Simulation summary

Calculations on TaNbNi (Ima2) with HISS yield a density of states N(E) averaged over approximately E_F ± 0.4 eV of 0.684 states/eV per atom, a G_VRH of 86.28 GPa, a polycrystalline Young's modulus (Hill) of 230.2 GPa, a largest normal-mode wavenumber at the simulation cell's Brillouin-zone center of 354.6 cm^-1, an isotropic Poisson ratio (VRH) of 0.334 and a longitudinal sound velocity v_l (polycrystalline) of 5.377 km s⁻¹.

With PET-OMat-S (machine-learned potential), we obtain for Na4SiCN4 (C2/m) (remark: doubtful: the cell isn't fully relaxed) a formation energy from the elements of -0.34 eV/atom.

Calculations on Co4HfV3 (Im-3m) with TPSS (remark: doubtful: it includes the strain energy of another functional's geometry) yield a formation energy referenced to the Pm-3m phases of CoV and CoHf of 61.31 meV per atom.

With HSE06 hybrid DFT, we obtain for Cu2CdSiTe3Se (Cm) a computed smallest direct gap of 1.222 eV and a directionally averaged hole effective mass (harmonic mean) of 0.236 m_0.

With vdW-DF3-opt1, we obtain for CaZrO3 (R-3) (remark: doubtful) a directionally averaged hole effective mass (harmonic mean) of 2.490 m_0.

With r2SCAN meta-GGA, we obtain for Hg4OTe3 (P3m1) a cell volume per atom of 30.8 A^3/atom.

With HSE06 hybrid DFT, we obtain for MgLu3O (Pm-3m) an isotropic Poisson ratio (VRH) of 0.212, a longitudinal sound velocity v_l (polycrystalline) of 4.065 km s⁻¹, a v_t (polycrystal) of 2.456 km s⁻¹ and a θ_D from the mean sound velocity of 292.7 K.

Calculations on Cu6Ag2Ge (Imm2) with optB88-vdW (remark: doubtful: it includes the strain energy of another functional's geometry) yield a formation energy from the elements of 0.09 eV/atom.

Calculations on WV2TaC4 (Pmm2) with HSE06 hybrid DFT yield a formation energy from the elements of -0.39 eV/atom.

With SCAN+rVV10, we obtain for KTlPdClBr3 (Pm) an effective mass of electrons of 0.75 m_0.

Calculations on ScRuCo2C (P4/mmm) (+2% biaxial strain in the (001) plane) with HSE06 hybrid DFT yield a computed band gap of 0.00 eV.

With vdW-DF-cx, we obtain for ZnCu4S4Te (I-4) a computed band gap of 0.00 eV.

With GGA-PBEsol, we obtain for Ni7Hg (Fm-3m) a net magnetization of 0.39 μB/atom.

With LAK, we obtain for Cu2AgC3N3S3 (Cm) (remark: doubtful: it includes the strain energy of another functional's geometry) a formation energy from the elements of 0.03 eV/atom.

Calculations on AgGaSeTe (Cc) (at 6 GPa) with HSEsol yield a computed band gap of 1.46 eV.

Calculations on Sr3Ga2SnSi (Imm2) (+0.75% shear strain between [001] and [100]) with r2SCAN meta-GGA yield a density of states N(E) averaged over approximately E_F ± 0.2 eV of 0.277 states/eV per atom, an energy difference ΔE with respect to the unstrained lattice of 0.159 meV per atom and a shear stress τ of 0.233 GPa.

With PET-OMat-S (machine-learned potential), we obtain for Hf2Co (I4/mcm) a C44 of 26.13 GPa and an isotropic Poisson ratio (VRH) of 0.401.

With HSE06 hybrid DFT, we obtain for Sc2CrAuC (P4/mmm) (under 4 GPa pressure) (remark: without LO-TO splitting) a highest optical phonon frequency at Γ of 750 cm^-1.

With HSE06 hybrid DFT, we obtain for Cu2CdSnSeSTe2 (Cm) a formation energy referenced to the Fmm2 phases of Cu2CdSnSe2Te2 and Cu2CdSnS2Te2 of -1.555 meV per atom.

With DFT-LDA, we obtain for In2Al3N5 (R3m) a computed band gap of 0.98 eV.

With SCAN, we obtain for MgYZn2Pb (I-4m2) (remark: doubtful: it includes the strain energy of another functional's geometry) a formation energy from the elements of -0.35 eV/atom.

Calculations on Sr2Mn2OTe2F2 (I4/mmm) (uniaxially strained by -1% along [110]) with r2SCAN meta-GGA (remark: without LO-TO splitting) yield a highest optical phonon frequency at Γ of 362 cm^-1.

Calculations on CoV (Pm-3m) with r²SCAN+rVV10 yield a formation energy from the elements of -0.17 eV/atom.

Calculations on GaAlAsBi (Pmc2_1) with PET-OMAD-S (machine-learned potential) yield a G_VRH of 25.39 GPa, a polycrystalline Young's modulus (Hill) of 65.09 GPa, an isotropic Poisson ratio (VRH) of 0.282, a longitudinal sound velocity v_l (polycrystalline) of 3.780 km s⁻¹, a v_t (polycrystal) of 2.083 km s⁻¹ and a θ_D from the mean sound velocity of 230.4 K.

Calculations on lanthanum lutetium oxide (P6_3/mmc) (at the lattice parameters of LaScO3) with HISS+SOC yield a computed band gap of 5.48 eV. When unstrained LaLuO3 (perovskite, Pnma) is measured, the optical gap is 5.6 eV.

With DFT-LDA, we obtain for BaAu5 (F-43m) a cell volume per atom of 20.1 A^3/atom. Experimentally, BaAu5 (P6/mmm) has a volume of 21.23 Å³/atom (diffraction).

Calculations on HfTi2SSe5 (P3m1) (at the lattice parameters of HfSn2SSe5) with r2SCAN meta-GGA yield a computed smallest direct gap of 0.416 eV.

Calculations on CaBiO2I (I4mm) with GGA-PBEsol yield a median of the optical transition energies of 5.645 eV.

With HSE06 hybrid DFT, we obtain for Ba3Zn3AsP2H3 (R3) a computed smallest direct gap of 2.364 eV.

Calculations on CaSnN2 (I-42d) with PET-OMat-S (machine-learned potential) (remark: doubtful: it relaxed to a cell whose proportions differ from the given one's by over 8%) yield a cell volume per atom of 16.6 A^3/atom.

Calculations on Na2Mg2AsSb (P4mm) with optPBE-vdW yield a C13 of 16.81 GPa, a C33 of 58.13 GPa, a C44 of 15.25 GPa, an isotropic Poisson ratio (VRH) of 0.251, a longitudinal sound velocity v_l (polycrystalline) of 4.184 km s⁻¹ and a v_t (polycrystal) of 2.414 km s⁻¹.

With PBEsol+D3, we obtain for Mg2CuAlSe4 (I-42m) (ε_biax = +3% in the (100) plane) a lowest optical phonon frequency at Γ (imaginary shown as negative) of 50.50 cm^-1.